Mn2Co5Si [Pbam, orthorhombic] by MACE-MPA-0 (machine-learned potential) -> lowest q = 0 optical phonon frequency ν_opt (minus sign if imaginary) 69.27 cm⁻¹
Ir2AgRu4 [Imm2] by SevenNet-0 (machine-learned potential) (remark: doubtful: it relaxed to a cell whose proportions differ from the given one's by over 8%; without LO-TO splitting) -> highest optical phonon frequency at Γ 199 cm⁻¹
Sr4GeSeI2 [P2/m, monoclinic] by optB88-vdW -> absorption edge at α = 10 μm⁻¹ 1.330 eV, R at 589 nm 28.54 %, refractive index at a wavelength of 589 nm 2.809, extinction coefficient κ (λ = 589 nm) 1.102, refractive index at a wavelength of 193 nm 1.808, extinction coefficient κ (λ = 193 nm) 1.562
ScTiP2 [P4/mmm, tetragonal] by OFR2 -> formation energy from the elements -1.4 eV/atom
MgAl2O4 spinel, +0.75% uniaxial strain along [111] by HSE06 hybrid DFT (remark: doubtful: the k-mesh, or the interpolation on it, may be too coarse) -> absorption edge at α = 10 μm⁻¹ 7.436 eV
Sr2Cr2O5 [Pmmm, orthorhombic] by PET-OMat-S (machine-learned potential) -> B0 119 GPa
TlSbTe2 [R3m, rhombohedral] by WC (remark: doubtful: it includes the strain energy of another functional's geometry) -> formation energy from the elements -0.2 eV/atom
BaAl2In2O7 [P6_3/m, hexagonal], at 4.5 GPa by r2SCAN meta-GGA -> volume 14 Å³/atom
IrAu7 [Fm-3m] by MACE-MPA-0 (machine-learned potential) -> polycrystalline longitudinal sound velocity 3.241 km s⁻¹, transverse elastic wave velocity in the polycrystal 1.271 km s⁻¹, θD from the mean sound velocity 165.3 K
MgBe3Te4 [P-43m, cubic] by DFT (PBEsol) -> volume 25 Å³/atom
Pb3ZnS3Se [R3m] by PET-OMat-S (machine-learned potential) -> volume 26 Å³/atom
SmAgAuGa2 [P4/nmm, tetragonal] by HSE06 hybrid DFT -> mean density of states in a window of roughly ±0.2 eV centred on EF 0.433 states/eV per atom, near-EF spin polarization 7.59 %, maximum site-projected spin moment 5.911 μB
ordered Nb0.375Ta0.625 [P4/mmm, tetragonal] by r2SCAN meta-GGA -> mass density 13.62 g/cm3, mean NN distance 2.855 Å, a 3.304 Å, cell parameter along the c axis 13.22 Å, Nb-site bond length averaged over the 8 nearest neighbours 2.857 Å
Cu2HgSiS2TeSe [P1] by r2SCAN meta-GGA -> volume 22 Å³/atom
C4H4TlI3N2 [P-1, triclinic], +1.5% uniaxial strain along [010] by PBE0+SOC -> computed energy band gap 3.4 eV
CS2 [P4_2/mnm, tetragonal], +2.25% biaxial strain in the (001) plane, other dimensions held by HSE06+D3 (remark: without LO-TO splitting) -> highest optical phonon frequency at Γ 1554 cm⁻¹; vs experimental value: unstrained CS2 (Cmce): highest zone-centre phonon 1530 cm⁻¹ (ATR infrared)
Ti6IrBi [Pm-3, cubic], at 6 GPa by vdW-DF-C09 -> volume 16 Å³/atom
Cu4CoAl5 [P4/mmm, tetragonal], on the lattice of Ir4CoAl5 by r2SCAN meta-GGA -> mean density of states in a window of roughly ±0.2 eV centred on EF 0.211 states/eV per atom, near-EF spin polarization 6.80 %, maximum site-projected spin moment 0.935 μB
BaSrSb2O6 [Cm], on the lattice of BaSrBi2O6 by HSE06 hybrid DFT -> absorption edge at α = 10 μm⁻¹ 2.689 eV, R at 589 nm 18.95 %, refractive index at a wavelength of 589 nm 2.542, extinction coefficient κ (λ = 589 nm) 0.000, refractive index at a wavelength of 193 nm 2.164, extinction coefficient κ (λ = 193 nm) 0.838
C2N2S4 [P2_1/c, monoclinic] by PET-MAD-S 1.6+D3(BJ) (machine-learned potential) -> formation energy from the elements 0.3 eV/atom
CsRbBi2O5 [P1] by DD-r2SCANH -> computed energy band gap 2.9 eV
Pt2CuZn [Cmmm, orthorhombic] by PET-OMAD-S (machine-learned potential) -> θD from the mean sound velocity 276.6 K
Ga4Al3P6As [R3m, rhombohedral], +1% biaxial strain in the (10-10) plane by r2SCAN meta-GGA -> direction-averaged hole mass mh (harmonic mean) 0.341 m_0, strain energy 2.244 meV/atom, avg. in-plane stress (+ = tension) 1.788 GPa
AlB2N3 [C2/m, monoclinic] by rev-vdW-DF2 -> computed minimum direct band gap 2.907 eV